Simulation summary

When a neutral Ti vacancy in a sheet of Ti2CF2 (45-atom cell) is calculated with r²SCAN+D3(BJ)-ATM (remark: doubtful), the work function Φ is 5.23 eV. We ran N12 on a Sb atom occupying a Ni lattice site in monoclinic Ni2Mn3O8 (#12) (substitution level 1/8) (remark: doubtful: the moment doesn't fit the electron count, so bands are partly filled on this k-mesh) and found that its total spin magnetic moment of the cell is 21.66 Bohr magnetons and its highest spin magnetic moment among all atomic sites is 2.565 Bohr magnetons. When cubic ordered K0.5Rb0.5CdF3 (#225) is calculated with PBEsol, the G_H is 23.37 GPa, the isotropic Young's modulus in the Voigt–Reuss–Hill (VRH) scheme is 62.40 GPa, the largest normal-mode wavenumber at the simulation cell's Brillouin-zone center is 505.7 1/cm, the isotropic Poisson ratio (VRH) is 0.335, the polycrystalline longitudinal sound velocity is 4.583 km s⁻¹ and the polycrystalline transverse sound velocity is 2.282 km s⁻¹. When monoclinic As2OSeS (#12) is calculated with r²SCAN+D3(BJ), the CBM effective mass is 0.35 mₑ. We ran HSE06 on the (010) face of orthorhombic Ca2ZrO4 (#55) (9.8 Å thick) and found that its IP is 5.92 eV. When a Sn atom occupying a Sb lattice site (site 2 of 2) in monoclinic ordered AlAs0.4Sb0.6 (#8) (substitution level 1/9) is calculated with PBEsol (remark: doubtful), the total spin magnetic moment of the cell is 0.065 Bohr magnetons and the highest spin magnetic moment among all atomic sites is 0.006 Bohr magnetons. We ran SevenNet-l3i5 (machine-learned potential) on orthorhombic Rh4Cu3NiAl4 (#38) and found that its volume per atom is 15.9 A^3/atom. When orthorhombic strontium hafnate (#62) is calculated with DD-r²SCANH, the calculated widest gap in the density of states around E_F is 6.957 eV and the calculated electronic gap between occupied and empty levels is 6.957 eV. When SrHfO3 (Pnma) is measured, the band gap is 6.1 eV (film, spectroscopic ellipsometry). We ran r²SCAN+SOC on cubic ordered Hf0.5Ti0.5Zn (#225) and found that its electronic density of states near the Fermi level (within about 0.4 eV) is 0.533 states/eV per atom. When a Ni atom occupying a Pt lattice site (next to 8 Pt and 4 V) in tetragonal TiVPt6 (#123) (substitution level 1/24) is calculated with r²SCAN+rVV10 (remark: doubtful: it includes the strain energy of another functional's geometry), the substitutional energy is 0.52 eV. When rock salt barium oxide (#225) is calculated with WC, the calculated band gap E_g is 1.86 eV. As measured, it has a band gap of 4.0 eV (rocksalt). We ran r2SCAN on Li4AlGa3Se8 (I-4m2) (remark: doubtful) and found that its orientationally averaged effective hole mass (harmonic average) is 0.758 mₑ. We ran PBEsol on the (110) face of tetragonal TaV2Mn3 (#123) (8.2 Å thick) (remark: doubtful) and found that its work function Φ is 4.79 eV. When a neutral O vacancy (site 1 of 8) in monoclinic Na2Te3Mo3O16 (#5) (24-atom supercell) is calculated with HSE06, the calculated electronic gap between occupied and empty levels is 2.197 eV. When a C atom occupying a N lattice site (site 1 of 9) in triclinic BiN9 (#2) (substitution level 1/36) is calculated with r²SCAN+D3(BJ), the total spin magnetic moment of the cell is 1 Bohr magnetons and the highest spin magnetic moment among all atomic sites is 0.244 Bohr magnetons. When the (010) face of monoclinic Sc2Mn2Ga2C (#12) (8.2 Å thick) is calculated with r2SCAN (remark: doubtful), the highest spin magnetic moment among all atomic sites is 3.268 Bohr magnetons.